Calculations on orthorhombic AlGa2In2P5 (No. 44) with PBEsol yield a lowest optical phonon at the zone centre (negative if imaginary) of 58.83 cm⁻¹. With r2SCAN, we obtain for Cs2Ag2HfSe3S (P1) a volume of 31.6 Å³/atom. Calculations on TiCrSi3C5 (P3m1) with HSEsol yield a shear modulus (Hill average) of 100.6 GPa, a Young's modulus (Hill average) of 260.6 GPa, an elastic constant C11 of 410.7 GPa, an elastic constant C12 of 127.4 GPa, an elastic constant C13 of 107.2 GPa and an elastic constant C33 of 406.2 GPa. With HSE06, we obtain for rhombohedral HfBaP2 (No. 166) a lowest optical phonon at the zone centre (negative if imaginary) of 83.00 cm⁻¹. Calculations on tetragonal Co2LaB2 (No. 139) (-2% biaxial strain in the (001) plane) with r2SCAN yield a strain normal to the (001) plane of 1.819 %. With PBEsol, we obtain for ScTiCu (P4/nmm) a bulk modulus of 99 GPa. With PBEsol+SOC, we obtain for cubic PtZrGe (No. 216) a hole mass (harmonic mean over directions) of 0.352 m_e. Calculations on hexagonal MoScC2 (No. 194) with PBEsol yield a volume of 10.8 Å³/atom. Calculations on orthorhombic Zn3HgCdSe5 (No. 44) with PET-OMAD-S (machine-learned potential) yield a formation energy of -0.54 eV/atom. With BEEF-vdW, we obtain for hexagonal Zn3Cu2IrZr3 (No. 189) a density of states within about 0.2 eV of the Fermi level of 0.729 states/eV per atom. Calculations on orthorhombic Al2Ga3InSb6 (No. 25) with r2SCAN (remark: doubtful) yield a mean electron effective mass of 0.13 m_e. With HSE06, we obtain for Ni5Al3 (Cmmm) (-1% biaxial strain in the (100) plane) a calculated band gap of 0.00 eV. Calculations on cubic Fe4TiSc (No. 216) with MS1 (remark: doubtful) yield a net magnetic moment of 1.06 μB/atom. Calculations on hexagonal Ba2NI (No. 194) (at 0.5 GPa) with r2SCAN yield a lattice constant a of 4.188 Å, a lattice constant c of 16.63 Å, a density of 5.464 g/cm³, a mean distance to the nearest neighbour of 3.020 Å and a mean distance from the Ba site to its 3 nearest neighbours of 2.815 Å. With r2SCAN, we obtain for orthorhombic CdCa2Te2S (No. 71) a density of 4.677 g/cm³, a mean distance to the nearest neighbour of 2.891 Å, a lattice constant a of 4.214 Å, a lattice constant b of 6.290 Å, a lattice constant c of 12.86 Å and a mean distance from the Cd site to its 6 nearest neighbours of 3.020 Å. Calculations on Sc2SiGe (Pm) with r2SCAN yield a density of 4.266 g/cm³, a mean distance to the nearest neighbour of 2.639 Å, a mean distance from Si to its 2 nearest neighbours of 2.514 Å and a mean distance from Ge to its 2 nearest neighbours of 2.514 Å. Calculations on ilmenite-type zinc metagermanate (+1.5% biaxial strain in the (11-20) plane) with PBEsol yield a volume of 10.1 Å³/atom. With r2SCAN, we obtain for tetragonal Ga2In3Sb5 (No. 119) (remark: without LO-TO splitting) a highest zone-center phonon frequency of 211 cm-1. Calculations on monoclinic Zn3CaSe4 (No. 6) with r2SCAN+D3(BJ)-ATM (remark: doubtful: it includes the strain energy of another functional's geometry) yield a formation energy of -1.06 eV/atom. With r2SCAN, we obtain for Na3GaP2O8 (C2/m) a volume of 11.0 Å³/atom. Experimentally, Na3GaP2O8 (P-1) has a volume of 12.20 Å³/atom (293 K, diffraction). With MS-B86bl, we obtain for V3Cu (Cmmm) (at 5 GPa) a calculated band gap of 0.00 eV. With PET-OMat-S (machine-learned potential), we obtain for monoclinic Zn3Mg3S2Te3Se (No. 8) (-2% uniaxial strain along [010]) an energy relative to the unstrained cell of 2.002 meV/atom and a uniaxial stress, positive in tension of -1.187 GPa. With PBEsol, we obtain for monoclinic SnCdCu2SeSTe2 (No. 8) a volume of 25.7 Å³/atom. With HSE06, we obtain for orthorhombic Pt2CoMo (No. 63) (remark: doubtful) a highest zone-centre vibration of the computed cell of 239.9 cm⁻¹. With r2SCAN, we obtain for B20 RuGe (+1% uniaxial strain along [111]) (remark: without LO-TO splitting) a highest zone-center phonon frequency of 299 cm-1. With MACE-MPA-0 (machine-learned potential), we obtain for rhombohedral Pd4SrO8 (No. 166) an elastic constant C11 of 118.3 GPa, an elastic constant C12 of 157.2 GPa, an elastic constant C13 of 59.17 GPa, an elastic constant C33 of 86.47 GPa and an elastic constant C44 of 5.76 GPa. With HSE06, we obtain for MgZnO2 (P-6m2) a calculated band gap of 2.95 eV. As measured, MgZnO2 (alloy, P63mc) has a band gap of 4.5 eV (film). Calculations on orthorhombic LiAuNb (No. 67) (at 12 GPa) with r2SCAN yield a density of states within about 0.2 eV of the Fermi level of 0.498 states/eV per atom. Calculations on monoclinic SnZnNa2SeS3 (No. 8) with AM05+U (remark: doubtful) yield a hole mass (harmonic mean over directions) of 1.335 m_e. With r2SCAN, we obtain for monoclinic SnCu2BeSe2S2 (No. 5) a formation energy of -0.56 eV/atom. With SevenNet-0 (machine-learned potential), we obtain for trigonal ZrSrP2O8 (No. 164) a formation energy of -2.83 eV/atom. With PET-OMat-S (machine-learned potential), we obtain for tetragonal BeCN2 (No. 119) a bulk modulus of 118 GPa.